Simulation summary

SevenNet-0 (machine-learned potential) gives stannite ZnAg₂SiS₄ an average volume per atom of 21 Å³ per atom.

MACE-MPA-0 (machine-learned potential) predicts that Au₂SiP₂ [Cmcm] has an average volume per atom of 20 Å³ per atom.

Stillinger-Weber (force field) predicts that cadmium mercury zinc sulfide (Cd₄HgZnS₆) [Cm] (at 2 GPa) has an average volume per atom of 23 Å³ per atom.

GFN1-xTB (tight binding) gives SiGe₁₅ [P3m1] an average volume per atom of 24 Å³ per atom.

PBEsol predicts that titanium nitride (TiN) has an average volume per atom of 9 Å³ per atom. In experiments on it, the volume is 9.49 Å³/atom (diffraction).

GFN1-xTB (tight binding) gives indium gallium aluminum nitride (In₆GaAlN₈) [Pm] (at 12 GPa) an average volume per atom of 14 Å³ per atom.

PBEsol predicts that Sn2GeSi2 [R3m] (-1% biaxial strain in the (0001) plane) has an average volume per atom of 26 Å³ per atom.

PET-OMAD-S (machine-learned potential) gives Ge₃Sb₄ [P6₃/m] an average volume per atom of 32 Å³ per atom.

MACE-MPA-0 (machine-learned potential) gives TiSi₃O₈ [P3] (at 1.5 GPa) an average volume per atom of 17 Å³ per atom.

r2SCAN gives NbAlPbLaO₆ [F-43m] (at 20 GPa) an average volume per atom of 11 Å³ per atom.

PBE gives Ni6AlSn6 [P6/mmm] an average volume per atom of 17 Å³ per atom.

rigid-ion Morse (force field) gives copper aluminum oxide (CuAlO₂) [I-42d] (+1.6% biaxial strain in the (001) plane) an average volume per atom of 9 Å³ per atom. Experiment gives unstrained CuAlO2 (R-3m) a volume of 10.04 Å³/atom (diffraction).

LDA predicts that AsGaSe₂Te [R3m] has an average volume per atom of 23 Å³ per atom.

PET-MAD-S 1.6 (machine-learned potential) predicts that rubidium gallium tantalum fluoride (Rb₄GaTaF₁₂) [P-3m1] has an average volume per atom of 17 Å³ per atom.

LDA predicts that zinc telluride (ZnTe) has an average volume per atom of 27 Å³ per atom. In experiments on it, the volume is 28.08 Å³/atom (diffraction).

SevenNet-l3i5 (machine-learned potential) predicts that AcH2 [Fm-3m] (-0.75% uniaxial strain along [111]) has an average volume per atom of 17 Å³ per atom.